LiVF3 in R3c, No. 161 by PET-OMat-S (machine-learned potential) → volume 11.6 Å³ per atom
LuScNi2Sb2 in R3m, (11-20) surface, 4.3 Å film by GGA-PBEsol → ionization energy 3.73 eV
body-centered cubic molybdenum, (110) surface plane, 6.6 Å film by GGA-PBEsol → work function 4.79 eV; vs lab value: work function 4.95 eV ((110) face)
argutite (germania), substitutional phosphorus impurity at the oxygen site, 1 in 16 by optB88-vdW → theoretical widest gap near the Fermi level 0.467 eV, theoretical gap between filled and empty levels 0.000 eV; vs lab value: undoped GeO2 (rutile, P42/mnm): optical gap 5.35 eV (direct-allowed transition)
indium, (111)-oriented slab, about 10 Å thick, with Sr for the outermost In by PBEsol+D3 → work function 2.41 eV
ZrTiGe2Si2 in F222, No. 22 by PET-OMAD-S (machine-learned potential) (remark: without LO-TO splitting) → highest zone-center phonon 380 cm⁻¹
LaNiC2, (010) film, about 9 Å thick (on the ordered crystal's own axes) by GGA-PBEsol → work function 3.45 eV
Hf2GaSi in Pmn21, No. 31 by PET-OMat-S (machine-learned potential) → formation energy -0.68 eV per atom
Pb2SnSiO6 in R-3, No. 148 by SevenNet-0 (machine-learned potential) → bulk modulus 177 GPa
Ru2Ir in P-3m1, No. 164, (0001) surface plane, 13.2 Å film by PET-OMat-S (machine-learned potential) → surface energy 2.75 J/m²
Ni3Sn-type Mg0.75Cd0.25, neutral cadmium vacancy, 24-atom cell by r2SCAN+D3(BJ) (remark: doubtful) → density of states within about 0.4 eV of the Fermi level 0.342 states/eV per atom
MnCoNi2 in Pmmm by DFT-LDA (remark: not the ground state) → volume 10.1 Å³ per atom
titanium tribromide, isolated sheet by GGA-PBE → lattice constant a 6.483 Å, height between the outermost atoms 3.015 Å
Co2C in Pnnm, (100) surface, 6.5 Å film by DFT-LDA → density of states within about 0.2 eV of the Fermi level 1.071 states/eV per atom, spin polarisation near the Fermi level -45.39 %, largest spin moment on one atom 0.680 μB
Hf2ZrS4Se2 in C2/m, No. 12, isolated sheet, 2 layers by HSE06@PBE → theoretical smallest direct gap 1.908 eV
Pt2AgCu4Al3 in Cm, No. 8, (010) surface plane, 6.3 Å film by r²SCAN (remark: doubtful: it includes the strain energy of another functional's geometry) → surface energy 1.38 J/m²
TaTi3Si3Ge in Pmm2, No. 25, substitutional niobium impurity at the titanium site (site 1 of 3), 1 in 12 by r2SCAN+SOC → density of states within about 0.4 eV of the Fermi level 0.514 states/eV per atom
Ni3Sn in Pmmn, No. 59, (100) surface plane, 8.4 Å film by r²SCAN (remark: doubtful: it includes the strain energy of another functional's geometry) → surface energy 1.56 J/m²
InGaS2 in R3m, neutral In-on-Ga antisite, 28-atom cell by HSE06@PBE → theoretical widest gap near the Fermi level 1.793 eV, theoretical gap between filled and empty levels 1.793 eV
Cd2Hg2TeSSe2 in Pm, No. 6 by GGA-PBEsol → energy of mixing from CdHgSSe and CdHgTeSe in the R3m structure 8.870 meV/atom
gamma-tin nitride, neutral nitrogen vacancy, 28-atom cell, Sn-rich by PET-OMat-S (machine-learned potential) → formation energy 1.25 eV
BiAsN2F2 in C2/c, No. 15, isolated sheet, 1 layer by DFT-LDA → theoretical smallest direct gap 2.230 eV
BiSbSeTe2 in P21/m, No. 11 by DFT-LDA (remark: doubtful: the gap is so narrow that the bands may be crossed or inverted) → theoretical band gap 0.12 eV
ordered Sn0.5Ge0.5S in P21/m, No. 11, isolated sheet, 1 layer by DFT-LDA → ionization energy 5.08 eV